DFT results

Task: estimate the r²SCAN result for Hf5Pd3(110) surface (P4/mmm, No. 123) (11.4 Å film).
Answer: E_vac − EF 3.85 eV

Q: What does r²SCAN give for Ba4Hg2As3P (Cm, No. 8)?
A: The orientationally averaged effective hole mass (harmonic average) is 0.270 m_0 and the mixing enthalpy with respect to Cmc21 Ba2HgAs2 and Cmc21 Ba2HgP2 is -1.323 meV/atom.

Task: estimate the r²SCAN result for Pd2AuCu2(001) surface (C2/m, No. 12) (4.3 Å film).
Answer: E_vac − EF 4.65 eV

Q: What does PBEsol give for the (101) surface of Hf4ZrCo5 (P4/mmm) (9.2 Å film)?
A: The calculated band gap is 0.00 eV.

Task: estimate the DD-RSH-CAM result for InAl2P2As (P63mc, No. 186).
Answer: calculated largest spacing between adjacent energy levels near the Fermi level 1.621 eV and calculated E_LUMO − E_HOMO 1.621 eV

Q: What does PBEsol give for Fe2Co3(0001) surface (R-3m, No. 166) (12.1 Å film)?
A: The net magnetic moment μ is 2.10 μB/atom.

Q: What does HSE06 give for a neutral As antisite on the Sb site (site 3 of 5) in In7PAsSb5 (P1, No. 1) (28-atom cell, from the pure elements) (remark: doubtful: it includes the strain energy of another functional's geometry)?
A: The E_f is -0.15 eV.

Task: estimate the PBEsol+DMFT result for a neutral Co monovacancy in CrCoPt2 (P4/mmm, No. 123) (32-atom cell).
Answer: highest long-lived on-site d-electron moment in the paramagnetic (PM) phase 2.978 μB and maximum short-time (τ = 0) d-shell moment 3.381 μB

Task: estimate the EAM (force field) result for the (11-20) surface of CoAg (P3m1) (4.0 Å film).
Answer: surface energy σ 1.42 J m⁻²

Task: estimate the r²SCAN result for a neutral O interstitial in Ba3SbO6 (R-3) (30-atom cell).
Answer: maximum host-atom displacement Δr_max 0.848 Å

Q: What does HSE06+D3 give for a 2D sheet of HfZrS3Se (C2/m, No. 12) (3 layers)?
A: The EA is 5.14 eV.

Task: estimate the r²SCAN result for CuGaSn(11-20) surface (R-3m, No. 166) (10.7 Å film).
Answer: E_vac − EF 4.44 eV

Q: What does r²SCAN give for Sc2MnRh3(010) surface (Cmmm, No. 65) (13.1 Å film) (remark: doubtful: it includes the strain energy of another functional's geometry)?
A: The surface energy σ is 1.88 J m⁻².

Q: What does r²SCAN+D3(BJ) give for Ta2ZnBr2Cl4 (C2/m, No. 12)?
A: The density is 6.221 g/cm^3, the mean nearest-neighbor separation is 2.505 Å, the unit-cell edge length a is 14.30 Å, the unit-cell parameter b is 3.365 Å, the unit-cell parameter c is 8.658 Å and the conventional unit cell angle β is 110.9 deg.

Q: What does HSE06 give for pyrite-type magnesium peroxide?
A: The unit-cell edge length a is 4.831 Å, the density is 3.316 g/cm^3, the mean nearest-neighbor separation is 1.672 Å and the average distance from Mg to its 6 nearest neighbors is 2.080 Å.
When MgO2 (Pa-3) is measured, the density is 3.3 g/cm³. When MgO2 (Pa-3) is measured, a = 4.839 Å (nanostructure, powder XRD matched to a JCPDF card).

Q: What does r²SCAN give for SrMg2Bi2 (C2/m)?
A: The formation energy from the elements is -0.67 eV atom⁻¹.